Simulation summary

V_Sb (q = 0) (site 3 of 4) in Sb8Se3 [C2/m] (44-atom simulation cell, Se-rich chemical potentials) was studied in BEEF-vdW (remark: doubtful: it includes the strain energy of another functional's geometry), where its formation energy equals -0.02 eV.
The (110) surface of Fr2TeS2 [Cmc21] (6.4 Å film) was studied in GGA-PBEsol, where its ionization energy equals 3.51 eV.
BaAlSnH(11-20) [P3m1] (9.1-Å-thick slab) was studied in HSE, where its electron affinity equals 3.16 eV.
Within HSE12s, YSc2ZrSb2(100) [I4mm] (8.3-Å-thick slab) (remark: doubtful: it includes the strain energy of another functional's geometry) is found to have a surface energy of 1.19 J/m2.
Zr2Ir3In2 [Cm] was studied in GGA-PBEsol, where its density of states within about 0.4 eV of the Fermi level equals 0.541 states/eV per atom.
Sb5As3Se12 [Pm] was studied in HSE06+D3, where its density equals 5.533 g/cm³, its mean distance to the nearest neighbour equals 2.534 Å, its lattice constant a equals 11.39 Å, its lattice constant b equals 3.857 Å, its lattice constant c equals 12.16 Å and its β of the conventional cell equals 90.42 °.
V_Cd (q = 0) (site 3 of 4) in Cd4ZnSeTe4 [Cm] (periodic cell with 30 atoms) was studied in DD-r2SCANH (remark: doubtful), where its net spin moment of the cell equals 2 μB and its largest spin moment on one atom equals 0.238 μB.
C_i (q = 0) in Ag5Pb2O6 [P-31m] (periodic cell with 26 atoms) was studied in r2SCAN+SOC, where its density of states within about 0.4 eV of the Fermi level equals 0.113 states/eV per atom.
Within rev-vdW-DF2, SnGe3O4 [P1] is found to have an energy of mixing from GeO and SnO in the Pca21 structure of -7.985 meV/atom.
The (100) surface of Ca6ZnAl [I4/mmm] (10.5 Å film) was studied in HSE, where its work function equals 2.97 eV.
V_Al (q = 0) (6-fold site) in Ba4SrGaAl5 [P-6m2] (33-site supercell, all Δμ = 0 relative to the elemental phases) was studied in WC (remark: doubtful: it includes the strain energy of another functional's geometry), where its formation energy equals 1.62 eV.
Within GGA-PBEsol, V_Pd (q = 0) (site 3 of 3) in Pd5Au2Cu [Pbam] (periodic cell with 32 atoms) is found to have a density of states within about 0.4 eV of the Fermi level of 1.110 states/eV per atom.
A (100) film of Ru4Ni3 (about 8 Å thick ({221} on the underlying cubic axes), with Fe for the outermost Ru) was studied in HISS, where its computed band gap equals 0.00 eV.
Sc3PdNi2(110) [P4/mmm] (4.5-Å-thick slab) was studied in HSE, where its computed band gap equals 0.00 eV.
Fe6Pt3PdNi2 [P4/mmm] was studied in DFT-LDA, where its density of states within about 0.4 eV of the Fermi level equals 0.859 states/eV per atom, its spin polarisation near the Fermi level equals -37.00 % and its largest spin moment on one atom equals 2.710 μB.
Within r²SCAN, Mg2Cd4SeS4Te [Cm] is found to have a formation energy of -0.97 eV/atom.
Within TM, Hg_Al in rhombohedral lanthanum aluminum oxide [R-3c] (1 in every 14 substituted) is found to have a net spin moment of the cell of 0.999 μB and a largest spin moment on one atom of 0.220 μB.
In_Sn in SrSnF6 [R-3] (1 in every 4 substituted) was studied in BEEF-vdW, where its net spin moment of the cell equals 1 μB and its largest spin moment on one atom equals 0.134 μB.
Co_Sc in yttrium orthoscandate [Pnma] (1 in every 8 substituted) was studied in N12 (remark: doubtful: it includes the strain energy of another functional's geometry), where its substitution energy equals 6.46 eV.
Within HSE, Ca5LaN4(100) [C2/m] (15.2-Å-thick slab) (remark: doubtful: it includes the strain energy of another functional's geometry) is found to have a surface energy of 0.59 J/m2.
Within r²SCAN, the (010) surface of MgCdS2 [Cm] (6.1 Å film) is found to have a surface energy of 0.60 J/m2.
Re_W (site 1 of 2) in monoclinic tungstic oxide [P21/c] (1 in every 8 substituted) was studied in MS1, where its computed gap between filled and empty levels equals 0.000 eV.
VCu2(100) [I4/mmm] (8.8-Å-thick slab) was studied in GGA-PBEsol, where its net magnetic moment equals 0.11 μB/atom.
Within HSE, the (11-20) surface of Nb4CuGaC2 [P-6m2] (6.2 Å film) is found to have a density of states within about 0.2 eV of the Fermi level of 0.426 states/eV per atom.
Y4SiPTe2 [P2/m] was studied in r²SCAN, where its density of states within about 0.4 eV of the Fermi level equals 0.274 states/eV per atom.
Ge_Sb (site 1 of 8) in In3Ga4AlSb8 [Pm] (1 in every 16 substituted) was studied in GGA-PBEsol, where its substitution energy equals 0.53 eV.
Experiment gives TaCo3 (Pm-3m) a volume of 12.36 Å³/atom (diffraction). Within GGA-PBEsol, TaCo3 [I4/mmm] is found to have a volume of 11.8 Å³/atom.
Within GGA-PBEsol, Al_Co in Sc2CoGa [P4/mmm] (1 in every 8 substituted) is found to have a density of states within about 0.4 eV of the Fermi level of 0.542 states/eV per atom, a spin polarisation near the Fermi level of 4.49 %, a net spin moment of the cell of 3.723 μB and a largest spin moment on one atom of 0.780 μB.
Within HSE, In3AlGaP5 [Pm] (remark: doubtful: it includes the strain energy of another functional's geometry) is found to have an energy of mixing from In3Al2P5 and In3Ga2P5 in the R3m structure of 0.344 meV/atom.
TaGe(001) [P213] (12.7-Å-thick slab) was studied in r²SCAN, where its work function equals 4.22 eV.
Hf3Ge2 [P4/mbm] was studied in HSE (remark: doubtful: it includes the strain energy of another functional's geometry), where its formation energy equals -0.78 eV/atom.
A sheet of AlPSiS [P3m1] (number of layers: 2) was studied in r2SCAN+D3(BJ) (remark: doubtful: two programs disagree under rVV10), where its mean electron effective mass equals 0.67 m_e.